{"formula": "Ga4AlSb5", "sg": "I-4", "case": "neutral Al-on-Sb antisite (next to 4 Ga), 30-atom cell", "experiment": "Al0.2Ga0.8Sb (alloy, F-43m): band gap 0.94 eV (300 K, cast ingot, p-type 8.6e17 to 2.8e18 cm-3, optical)", "xc": "r²SCAN", "calculated maximum bandgap in the neighbourhood of the Fermi energy [eV]": 0.733, "calculated gap between the highest occupied and lowest unoccupied levels [eV]": 0.000}
{"formula": "Bi2SO6", "sg": "C2/c", "case": "Se incorporated on the S sublattice (SeS), 1-in-4 replacement", "xc": "r²SCAN", "calculated maximum bandgap in the neighbourhood of the Fermi energy [eV]": 3.170, "calculated gap between the highest occupied and lowest unoccupied levels [eV]": 3.170}
{"formula": "SnIn2Te", "sg": "I-42d", "xc": "HSE06", "calculated maximum bandgap in the neighbourhood of the Fermi energy [eV]": 0.244, "calculated gap between the highest occupied and lowest unoccupied levels [eV]": 0.244}
{"formula": "BiAuCs2", "sg": "Cmcm", "case": "neutral Cs vacancy (VCs), periodic cell with 32 atoms", "xc": "HSE06", "calculated maximum bandgap in the neighbourhood of the Fermi energy [eV]": 1.157, "calculated gap between the highest occupied and lowest unoccupied levels [eV]": 0.000, "M_tot per cell [μ_B]": 1, "largest on-site spin moment [μ_B]": 0.122}
{"formula": "Pb2MgS2Se", "sg": "P-3m1", "xc": "HSE06", "calculated maximum bandgap in the neighbourhood of the Fermi energy [eV]": 0.804, "calculated gap between the highest occupied and lowest unoccupied levels [eV]": 0.804}
{"formula": "keatite (SiO2)", "case": "F incorporated on the O sublattice (FO) (site 1 of 3), 1-in-24 replacement", "experiment": "undoped SiO2 (amorphous, fused silica): band gap 9.0 eV (298 K)", "xc": "HSE06", "calculated maximum bandgap in the neighbourhood of the Fermi energy [eV]": 3.294, "calculated gap between the highest occupied and lowest unoccupied levels [eV]": 3.031, "M_tot per cell [μ_B]": 1}
{"formula": "HgCd3SeTe3", "sg": "P3m1", "case": "P incorporated on the Te sublattice (PTe) (next to 4 Cd), 1-in-12 replacement", "xc": "HSE06", "calculated maximum bandgap in the neighbourhood of the Fermi energy [eV]": 0.725, "calculated gap between the highest occupied and lowest unoccupied levels [eV]": 0.000}
{"formula": "ilmenite-type ZnSnO3", "sg": "R-3", "experiment": "optical gap 3.7 eV (at an unstated temperature, by optical absorption)", "xc": "LDA", "calculated maximum bandgap in the neighbourhood of the Fermi energy [eV]": 1.558, "calculated gap between the highest occupied and lowest unoccupied levels [eV]": 1.558}
{"formula": "Zn5MgS5Se", "sg": "P3m1", "case": "neutral S vacancy (VS) (site 3 of 5), periodic cell with 36 atoms", "xc": "r2SCAN+D3(BJ)-ATM", "calculated maximum bandgap in the neighbourhood of the Fermi energy [eV]": 1.952, "calculated gap between the highest occupied and lowest unoccupied levels [eV]": 1.952}
{"formula": "V2Ni2SrO8", "sg": "R-3", "xc": "HISS", "calculated maximum bandgap in the neighbourhood of the Fermi energy [eV]": 4.839, "calculated gap between the highest occupied and lowest unoccupied levels [eV]": 4.839, "largest on-site spin moment [μ_B]": 1.749}
{"formula": "CaGe2O5", "sg": "Pbam", "xc": "B3PW91", "calculated maximum bandgap in the neighbourhood of the Fermi energy [eV]": 5.111, "calculated gap between the highest occupied and lowest unoccupied levels [eV]": 5.111}
{"formula": "MgCdZn4Te6", "sg": "P3m1", "xc": "PBEsol", "calculated maximum bandgap in the neighbourhood of the Fermi energy [eV]": 0.944, "calculated gap between the highest occupied and lowest unoccupied levels [eV]": 0.944}